Calculated properties

coesite (SiO2), Yb_Si defect (site 1 of 2), on 1 of 8 sublattice sites by PBEsol → calculated widest band gap in the vicinity of the Fermi level 4.766 eV, calculated energy gap between occupied and unoccupied states 0.000 eV [lab value: undoped SiO2 (phase not stated): band gap 8.95 eV]
Zn2Cd3MgSe6 in P3m1, neutral V_Se defect (site 3 of 6), 48-site supercell by HSE06 → calculated widest band gap in the vicinity of the Fermi level 1.733 eV, calculated energy gap between occupied and unoccupied states 1.733 eV
TaTl2KSe4 in I-42m by GW (G₀W₀@r²SCAN) → calculated widest band gap in the vicinity of the Fermi level 3.123 eV, calculated energy gap between occupied and unoccupied states 3.123 eV
WCaO4 in C2/c by r²SCAN+D3(BJ) → calculated widest band gap in the vicinity of the Fermi level 4.593 eV, calculated energy gap between occupied and unoccupied states 4.593 eV
GaS in R-3m, Al_Ga defect, 7.14% Al doping by DSH → calculated widest band gap in the vicinity of the Fermi level 2.936 eV, calculated energy gap between occupied and unoccupied states 2.936 eV [lab value: GaS (3-layer polytype, R-3m): band gap 2.55 eV (film, room-temperature photoluminescence)]
Cu5LaBa2S6 in C2/m by r²SCAN+D3(BJ) → calculated widest band gap in the vicinity of the Fermi level 1.084 eV, calculated energy gap between occupied and unoccupied states 1.084 eV
SnTi2O6 in P-31m, Zr_Ti defect, on 1 of 6 sublattice sites by evGW0@r²SCAN → calculated widest band gap in the vicinity of the Fermi level 3.845 eV, calculated energy gap between occupied and unoccupied states 3.845 eV
orthorhombic NbKO3 by HSE06 → calculated widest band gap in the vicinity of the Fermi level 3.437 eV, calculated energy gap between occupied and unoccupied states 3.437 eV
lithium niobate-type ZnGeO3 by r²SCAN+D3(BJ) → calculated widest band gap in the vicinity of the Fermi level 2.555 eV, calculated energy gap between occupied and unoccupied states 2.555 eV
Ga7InSe6S2 in P3m1, Cd_In defect, on 1 of 4 sublattice sites by DD-RSH-CAM → calculated widest band gap in the vicinity of the Fermi level 1.214 eV, calculated energy gap between occupied and unoccupied states 0.000 eV
beta-HgS in F-43m, Mn substituting for Hg, 1 in 16 by LC-ωPBE → calculated widest band gap in the vicinity of the Fermi level 5.066 eV, calculated energy gap between occupied and unoccupied states 5.066 eV, total spin magnetic moment of the cell 5 μ_B, largest local spin magnetic moment μ_spin 4.462 μ_B [lab value: HgS (F-43m): optical gap 0.54 eV (film, absorption edge from transmission and reflection)]
BiScSe3 in R3m, Ti_Sc defect, 14.3% Ti doping by HSE06+D3(BJ) (remark: doubtful) → calculated widest band gap in the vicinity of the Fermi level 1.643 eV